rhombohedral iron(III) fluoride (R3̄c) by r2SCAN+U → largest site-resolved magnetic moment 4.08 μB, volume magnetization μ0M 0.00 T, min(E_non-FM) − EFM -135 meV per magnetic atom [measured: ordered moment 4.45 μB (rhombohedral, for Fe, neutron diffraction), saturation magnetisation 0.004 T (300 K, weak net moment of antiferromagnet)]
Cr₄CH₂ (Pbam) by r2SCAN → net magnetization 0.00 Bohr magnetons per atom
CuV2Se4 (Fd-3m), double counting: fixed, bands: r2scan, kelvin: 600 by r2SCAN+DMFT at 600 K with a fixed double counting, paramagnetic → gap in the paramagnetic DMFT spectral function 0.0 eV, largest long-lived local moment along one axis in paramagnetic DMFT 1.58 μB, highest DMFT-calculated instantaneous local moment along the quantization axis 2.21 μB
Ga6 Se1 (P3̄m1) by r2SCAN → volumetric mass density 5.56 g/cm³, energy relative to the most stable decomposition products 129 meV atom⁻¹, cohesive energy Ec 2.86 eV atom⁻¹, DOS at the Fermi level 0.24 per eV per atom
Ni2SiTe4 (R3m) by r2SCAN+rVV10 → average volume per atom 22.3 A^3/atom
Ag₂SiO₃ (silver metasilicate) (P2₁2₁2₁) by r2SCAN → volumetric mass density 6.01 g/cm³, energy relative to the most stable decomposition products 13 meV atom⁻¹, cohesive energy Ec 4.71 eV atom⁻¹ [measured: density 6070 kg/m³, or 6.07 g/cm³ (orthorhombic)]
MoO (P-1), no spin by r2SCAN → average volume per atom 12.0 A^3/atom
NiPdCu (I4mm) by r2SCAN → volumetric mass density 10.18 g/cm³, energy relative to the most stable decomposition products 110 meV atom⁻¹, cohesive energy Ec 4.19 eV atom⁻¹
BaFe₁₂O₁₉ (barium hexaferrite) (P6₃mc) by HSE06 (remark: the magnetic order is undecided) → largest site-resolved magnetic moment 3.99 μB, volume magnetization μ0M 0.67 T, min(E_non-FM) − EFM -221 meV per magnetic atom [measured: BaFe12O19 (M-type hexagonal ferrite, P63/mmc): saturation magnetisation 0.48 T; BaFe12O19 (P63/mmc): ordered moment 4.27 μB (single crystal, for Fe, 4 K, single-crystal neutron diffraction)]
Al2 Os4 Ta1 W1 (P4/mmm) by r2SCAN → G-modulus 154 GPa, Young's modulus of elasticity 394 GPa
Ba1 Bi4 Lu2 O18 Sr4 (P2₁) by r2SCANh → calculated smallest direct gap 1.44 eV, volumetric mass density 7.59 g/cm³, energy relative to the most stable decomposition products 56 meV atom⁻¹
C2 W1 Zr1 (R3̄m) by r2SCAN → average volume per atom 11.5 A^3/atom
BaPd2Si2 (I4/mmm) by r2SCAN → average volume per atom 21.7 A^3/atom
B2 Ca1 O6 Ti1 (R3̄) by r2SCAN → G-modulus 66 GPa, Young's modulus of elasticity 169 GPa
Ta2NbFe4Al (P4/mmm) by r2SCAN → largest site-resolved magnetic moment 1.60 μB, volume magnetization μ0M 0.00 T, Fermi-level spin polarization magnitude 0.00 %, min(E_non-FM) − EFM -89 meV per magnetic atom
Co2FeSbO6 (R3) by r2SCAN+U → G-modulus 69 GPa, Young's modulus of elasticity 184 GPa